Q: What does r2SCAN meta-GGA give for Cs2VW3O12 [Cm]?
A: The net magnetic moment is 0.06 μB per atom.

Q: What does DFT (PBE) give for MnZn [Pm$\bar{3}$m]?
A: The net magnetic moment is 1.38 μB per atom.

Q: What does DFT (PBEsol) give for MgNiFe4O8 [R3m, No. 160] (-2.4% biaxial strain in the (0001) plane, other dimensions held) (remark: not the ground state; doubtful: a reported test of magnetic order or of stability may not show what is said of it)?
A: The net magnetic moment is 0.43 μB per atom.
In experiments on MgNiFe4O8 (alloy, Fd-3m), the saturation moment per atom is 0.2132 μB (nanostructure, 5 K, SQUID saturation magnetization).

Task: estimate the DFT (PBEsol) result for CoAl [P$\bar{3}$m1] (lattice fixed to that of CoFe).
Answer: net magnetic moment 0.00 μB per atom

Q: What does DFT (PBE) give for CdCrSe2 [R3m] (+1% uniaxial strain along [11-20])?
A: The net magnetic moment is 1.00 μB per atom.

Task: estimate the LAK result for MnPtNi2 [C2/m].
Answer: net magnetic moment 1.44 μB per atom

Q: What does r2SCAN meta-GGA give for Na$_{4}$Li$_{2}$Mn$_{3}$O$_{6}$ [C2/c]?
A: The net magnetic moment is 0.00 μB per atom.

Q: What does DFT (PBEsol) give for Mn3Co3Al2N2 [Pmmm]?
A: The net magnetic moment is 0.15 μB per atom.

Task: estimate the DFT (PBEsol) result for L12 PtFe$_{3}$.
Answer: net magnetic moment 2.03 μB per atom
Measurements on it find a saturation moment per atom of 2.2 μB (Cu3Au (L1_2) type, ordered, extrapolated to 0 K, magnetization).

Q: What does r2SCAN meta-GGA give for VMn$_{2}$Tl [Fm$\bar{3}$m] (remark: doubtful)?
A: The net magnetic moment is 1.24 μB per atom.

Task: estimate the r2SCAN meta-GGA result for CsLaV$_{2}$O$_{7}$ [P4/mmm].
Answer: net magnetic moment 0.00 μB per atom

Q: What does DFT (PBEsol) give for IrMn [Pm-3m]?
A: The net magnetic moment is 1.96 μB per atom.

Q: What does PW91 give for RbScCuN2 [P-4m2] (+5.4% shear strain between [100] and [001])?
A: The net magnetic moment is 0.00 μB per atom.

Q: What does DFT (PBE) give for Mn$_{3}$CoNi$_{4}$ [Cmmm] (+1.6% biaxial strain parallel to (001), zero out-of-plane strain) (remark: doubtful)?
A: The net magnetic moment is 1.85 μB per atom.

Q: What does DFT (PBE) give for RuCoPdNi [Pmmm] ((001) in-plane biaxial strain of +3%)?
A: The net magnetic moment is 1.11 μB per atom.

Task: estimate the DFT (PBEsol) result for Nd2O3 [P-3m1].
Answer: net magnetic moment 1.20 μB per atom

Q: What does LDA (VWN) give for MnHg [Pm-3m]?
A: The net magnetic moment is 0.00 μB per atom.

Task: estimate the DFT (PBE) result for WTiV$_{2}$O$_{8}$ [P2/m] (P = 8 GPa).
Answer: net magnetic moment 0.27 μB per atom

Q: What does DFT (PBEsol) give for LaBi$_{2}$RuO$_{6}$ [R3]?
A: The net magnetic moment is 0.10 μB per atom.

Q: What does r2SCAN meta-GGA give for Co$_{2}$Te$_{2}$O$_{9}$ [Fdd2]?
A: The net magnetic moment is 0.23 μB per atom.

Q: What does DFT (PBEsol) give for L12 PtNi$_{3}$?
A: The net magnetic moment is 0.61 μB per atom.
Measurements on it find a saturation moment per atom of 0.415 μB (Cu3Au type, 0 K, ordered state).

Q: What does WC give for PtCo$_{7}$Si$_{4}$ [Pmm2]?
A: The net magnetic moment is 0.11 μB per atom.

Task: estimate the DFT (PBE) result for MnFe$_{2}$Ni$_{9}$ [P$\bar{3}$m1].
Answer: net magnetic moment 1.21 μB per atom

Q: What does DFT (PBE) give for a sheet of NiSnO2Cl2 (+0.75% uniaxial strain along a shortest lattice vector) (remark: doubtful: the k-mesh, or the interpolation on it, may be too coarse)?
A: The net magnetic moment is 0.34 μB per atom.